[LDA] Sr2InPO6 (Fm-3m) (remark: without LO-TO splitting): top optical phonon = 856 cm⁻¹
[PBE] InGaPAs (Pmm2) (remark: without LO-TO splitting): top optical phonon = 306 cm⁻¹
[PBE+D3] hcp Au (P63/mmc), (11-20) in-plane biaxial strain of -1.6% (remark: without LO-TO splitting): top optical phonon = 157 cm⁻¹
[PBE] Ir2ZnB2 (I4/mmm) (remark: without LO-TO splitting): top optical phonon = 714 cm⁻¹
[rigid-ion Morse (force field)] BaCaSn2O6 (Fm-3m) (remark: without LO-TO splitting): top optical phonon = 874 cm⁻¹
[SevenNet-l3i5+D3(BJ) (machine-learned potential)] LaAgOSe (P3m1) (remark: without LO-TO splitting): top optical phonon = 273 cm⁻¹
[PET-OMAD-S+D3(BJ) (machine-learned potential)] ZrPtS4 (P2/m) (remark: without LO-TO splitting): top optical phonon = 352 cm⁻¹
[PBE] zincblende SnGe (remark: without LO-TO splitting): top optical phonon = 216 cm⁻¹
[r2SCAN] BaLiAgGeSe4 (I-4) (remark: without LO-TO splitting): top optical phonon = 313 cm⁻¹
[AM05] AlPO4 (I-4), under uniaxial strain of +2.4% in the [110] direction, other dimensions fixed (remark: without LO-TO splitting): top optical phonon = 1060 cm⁻¹
[PBE] rock-salt TiN (Fm-3m) (remark: without LO-TO splitting): top optical phonon = 507 cm⁻¹
[Stillinger-Weber (force field)] Cd2HgSe3 (I-4m2) (remark: without LO-TO splitting): top optical phonon = 252 cm⁻¹
[SevenNet-l3i5 (machine-learned potential)] MoCoNi2 (F-43m) (remark: without LO-TO splitting): top optical phonon = 188 cm⁻¹
[PBEsol] rocksalt SiC (Fm-3m), +3% biaxial strain in (001), no Poisson relaxation (remark: without LO-TO splitting): top optical phonon = 449 cm⁻¹ [observed: unstrained SiC (3-layer polytype, F-43m): highest zone-centre phonon 795 cm⁻¹ (Raman)]
[r2SCAN] Ge3Si (P-4m2), -3% biaxial strain in (100), no Poisson relaxation (remark: without LO-TO splitting): top optical phonon = 431 cm⁻¹
[SevenNet-l3i5 (machine-learned potential)] Mg4InNbO8 (I-4) (remark: without LO-TO splitting): top optical phonon = 798 cm⁻¹
[Vashishta (force field)] alpha-quartz SiO2 (P3121), -1.5% biaxial strain in the (0001) plane (remark: without LO-TO splitting): top optical phonon = 593 cm⁻¹ [observed: unstrained SiO2 (P3221): highest zone-centre phonon 1157 cm⁻¹ (1.5 K, infrared reflectivity fit)]
[SevenNet-l3i5 (machine-learned potential)] CdGeTi2O6 (R3) (remark: without LO-TO splitting): top optical phonon = 651 cm⁻¹
[r2SCAN] rocksalt TiC (remark: doubtful; without LO-TO splitting): top optical phonon = 510 cm⁻¹
[PBE] YLuO3 (R-3c) (remark: without LO-TO splitting): top optical phonon = 635 cm⁻¹
[MACE-MPA-0 (machine-learned potential)] Cu2CdSnO4 (P4mm) (remark: without LO-TO splitting): top optical phonon = 488 cm⁻¹
[PET-OMat-S (machine-learned potential)] Hf4ZrCN4 (R3m) (remark: without LO-TO splitting): top optical phonon = 598 cm⁻¹
[PBEsol] YSc2N3 (P-3m1) (remark: without LO-TO splitting): top optical phonon = 616 cm⁻¹
[PBE] In4As3P (P-43m), +2.4% biaxial strain in the (001) plane, other dimensions held (remark: without LO-TO splitting): top optical phonon = 260 cm⁻¹